beta-AlGaO3 / GGA-PBEsol / cell volume per atom: 10.1 Å³ per atom
tetragonal ZrHfO4 (space group #88) / BLYP / cell volume per atom: 11.8 Å³ per atom
In3AlN4 (space group Pm) / GFN1-xTB (tight binding) / cell volume per atom: 16.0 Å³ per atom
wolframite-type MoMnO4 / MACE-MPA-0 (machine-learned potential) (remark: not the ground state) / cell volume per atom: 12.1 Å³ per atom [expt.: MoMnO4 (C2/m): volume = 14.23 Å³/atom (diffraction)]
chalcopyrite ZnGeP2 (space group I-42d) / LDA / cell volume per atom: 19.5 Å³ per atom [expt.: volume = 20.05 Å³/atom (diffraction)]
orthorhombic Sn2Pt3PdTi4Si2 (space group #35) / PET-OMAD-S (machine-learned potential) / cell volume per atom: 17.9 Å³ per atom
SrPb2Al3Ge3H3 (space group R3) / PET-MAD-S 1.6 (machine-learned potential) / cell volume per atom: 19.9 Å³ per atom
orthorhombic GaNi2Sb (space group #31) / PET-OMat-S (machine-learned potential) / cell volume per atom: 15.4 Å³ per atom